Simulation summary

formula; symmetry; system; measured; functional; formation energy from the elements [eV/atom]
monoclinic CuIn; C2/m; -; -; DFT-r2SCAN; -0.04
CaLaRh2Ge2; P4/nmm; -; -; DFT-r2SCAN; -0.87
rhombohedral KGeI3; R3c; -; -; r²SCAN+rVV10; -0.83
orthorhombic AgGaTeS; Pmm2; -; -; r²SCAN+rVV10; -0.38
AcTh3N5; R3m; -; -; DFT-r2SCAN; -1.64
Mg2SiO4; Fd-3m; -; formation enthalpy -2133.2 kJ/mol (γ (spinel), 298 K, assessed from calorimetry and phase equilibria); DFT-r2SCAN; -3.02
monoclinic K2NaAlO3; C2/m; -; -; DFT-r2SCAN; -2.19
MgGa2Se4; I-42m; -; -; r²SCAN+rVV10; -0.91
rhombohedral Pt3B2; R-3c; -; -; DFT-r2SCAN; -0.25
orthorhombic Sn2TeO7; C2221; -; -; r²SCAN+rVV10; -1.54
rhombohedral Pt4Al4H; R3; spin polarization neglected; -; DFT-r2SCAN; -0.85
orthorhombic AgCuZnCl4; Cmcm; -; -; DFT-r2SCAN; -0.92
CeSiO4; I41/amd; -; formation enthalpy -1972 kJ/mol (powder, 298 K, oxide melt solution calorimetry); DFT-r2SCAN; -3.35
monoclinic Zr8Ir8Ge8O; Cm; spin polarization neglected; -; DFT-r2SCAN; -1.00
Ca2Th5Si12; P6/mmm; -; -; r²SCAN+rVV10; -0.56
cubic Hg3Se2F2; I213; -; -; r²SCAN+rVV10; -0.91
trigonal BiTeI; P3m1; -; formation enthalpy -82.58 kJ/mol (298 K, EMF data of Aliev and Babanly 2008); rev-vdW-DF2; -0.35
monoclinic MgWO4·2H2O; P21/c; -; -; DFT-r2SCAN; -1.83
triclinic Ga2SiO5; P-1; -; -; DFT-PBEsol; -2.25
tetragonal LaPd; I41/amd; -; LaPd (Cmcm): formation enthalpy -150 kJ/mol (298 K, high temperature calorimetry); DFT-PBE; -0.79
tetragonal CaPd6Pb; P4/mmm; -; -; DFT-r2SCAN; -0.42
alpha-B; R-3m; -; B (amorphous): formation enthalpy 3.8 kJ/mol (298 K); DFT-r2SCAN; 0.00
CaTeO4; P2/c; -; -; DFT-r2SCAN; -1.93
B33 ZrPd; -; -; ZrPd (Cm): formation enthalpy -122.6 kJ/mol (high-temperature mixing calorimetry at 1400 K); DFT-r2SCAN; -0.68